Calculated properties

crystal, symmetry, theory, r2SCAN gap with the coupling [eV], measured
beta-Zn₃(PO₄)₂, No. 14, r²SCAN+SOC, 4.15, -
Rb₅NbS₄F₂, No. 38, r²SCAN+SOC, 2.97, -
C₁₆H₁₆N₂O₂, No. 2, r²SCAN+SOC, 2.68, -
TlIn₂IO₈, No. 65, r²SCAN+SOC, 0.74, -
CaAl4Si2O11, Cc, r²SCAN+SOC, 6.33, -
C11H11CdN3O8, P-1, r²SCAN+SOC, 2.24, -
KNa₂InCl₆, No. 146, r²SCAN+SOC, 4.42, -
NaGeNbO5, C2/c, r²SCAN+SOC, 3.43, -
C₁₆H₁₀Se₄, No. 14, r²SCAN+SOC, 1.05, -
RbCuNb₃Cl₉, No. 2, r²SCAN+SOC, 1.09, -
ScPO₄, No. 181, r²SCAN+SOC, 5.72, "ScPO4 (I41/amd): optical gap = 7.0 eV (single crystal, excitonic)"
C₆H₁₄N₄O₄S, No. 15, r²SCAN+SOC, 5.25, -
ordered In₀.₅Ga₀.₅As₀.₅P₀.₅, No. 160, r²SCAN+SOC, 0.27, -
CsAgZnSe2, Cmme, r²SCAN+SOC, 2.34, -
Ba₂BN₂Br, No. 166, r²SCAN+SOC, 2.67, -
Zn₄O(AsO₄)₂, No. 14, r²SCAN+SOC, 2.48, -